DFT results

Calculations on NbW2 in P-3m1 with PBEsol yield a theoretical density of 15.76 g/cc, a mean nearest-neighbour distance of 2.756 Å, a length of lattice vector a of 4.508 Å, a lattice parameter c of 2.757 Å and a ⟨d$_{NN}$⟩ (W site, 8-fold coordination) of 2.759 Å. Calculations on Li in Fm-3m with r2SCAN yield a density of states N(E) averaged over approximately E$_{F}$ ± 0.4 eV of 0.452 states/eV per atom. With PET-OMAD-S (machine-learned potential), we obtain for rhombohedral ordered Cd$_{0.5}$Zn$_{0.5}$Se in R3m a bulk modulus of 55 GPa. With PBEsol, we obtain for Nb$_{2}$AlC MAX phase (-3% equibiaxial strain in (10$\bar{1}$0)) a V/N of 13.8 Å³/atom. Calculations on 2H delafossite AgInO$_{2}$ with PBEsol yield a length of lattice vector a of 3.286 Å, a lattice parameter c of 12.54 Å, a theoretical density of 7.213 g/cc and a mean nearest-neighbour distance of 2.090 Å. With r2SCAN, we obtain for NbAl in I41/amd an intrinsic resistivity at 300 K of 22.7 μΩ·cm. In the lab, BaO (Fm-3m) shows a shear modulus of 36.7 GPa, a C11 of 126.1 GPa (experimental value quoted from Madelung's handbook), a C12 of 50 GPa and a C44 of 34 GPa (NaCl structure). With PBEsol, we obtain for rock-salt BaO in Fm$\bar{3}$m a harmonic average of the effective mass of holes over crystal directions of 0.965 m0, a VRH shear modulus G of 38.51 GPa, a VRH-averaged elastic modulus E of 99.24 GPa, an elastic stiffness c11 of 138.3 GPa, an elastic stiffness c12 of 48.17 GPa and an elastic stiffness c44 of 34.67 GPa. In experiments on NaNbO3 (R3c), the volume is 11.93 Å³/atom (84 K, diffraction). Calculations on NaNbO3 in R3c with PBEsol yield a V/N of 12.0 Å³/atom. In the lab, TaV2 (Fd-3m) shows a band gap of 0 eV (C-15, a metal, no gap). Calculations on C15 TaV$_{2}$ in Fd$\bar{3}$m with AM05 yield a computed E$_{g}$ of 0.00 eV. With r2SCAN, we obtain for trigonal Ge1 Mg1 N2 in P3m1 a V/N of 12.0 Å³/atom. With AM05, we obtain for tetragonal Al1 B2 N2 P1 in I$\bar{4}$m2 a m$_{e}$* of 0.33 m0. Experimentally, unstrained C (diamond, Fd-3m) has a highest zone-centre phonon of 1332 cm⁻¹ (single crystal, Raman). With PBEsol, we obtain for cubic diamond (C) (+1.6% equibiaxial strain in (001)) (remark: without LO-TO splitting) a highest-frequency Γ mode without LO–TO splitting of 1284 cm-1. Experiment gives Ir1 O2 (P42/mnm) a resistivity of 28 μΩ cm (rutile, single crystal, in the basal plane, 300 K, resistivity) and a resistivity of 49 μΩ cm (rutile, single crystal, along c, 300 K, resistivity). With PBEsol, we obtain for tetragonal Ir1 O2 in P4$_{2}$/mnm an ab-plane electron-phonon resistivity at 300 K of 6.949 μΩ·cm, a c-axis electron-phonon resistivity at 300 K of 11.32 μΩ·cm, an electron-phonon coupling strength λ of 0.156 and an electron MFP at 300 K of 16.30 nm. With PBEsol, we obtain for hexagonal Mo1 N2 Ti1 in P$\bar{6}$m2 a lowest zone-centre optic mode frequency (negative when imaginary) of 184.0 cm-1, an ab-plane electron-phonon resistivity at 300 K of 49.93 μΩ·cm, a c-axis electron-phonon resistivity at 300 K of 77.24 μΩ·cm, an electron-phonon coupling strength λ of 0.823 and an electron MFP at 300 K of 2.171 nm. Calculations on trigonal Al2 As1 B1 P2 in P3m1 with PBEsol yield a lowest zone-centre optic mode frequency (negative when imaginary) of 86.34 cm-1, a mean κ$_{lat}$ (T = 300 K) of 41.93 W/m-K, a phonon thermal conductivity perpendicular to the c-axis at 300 K of 45.91 W/m-K, a lattice thermal conductivity in the c direction at 300 K of 33.97 W/m-K and a mean phonon thermal conductivity κ$_{ph}$ at 300 K, excluding phonon-isotope scattering of 42.20 W/m-K. With r2SCAN, we obtain for orthorhombic ordered Ge$_{0.5}$Si$_{0.5}$O$_{2}$ in Cmmm an E$_{f}$ of -2.37 eV atom⁻¹.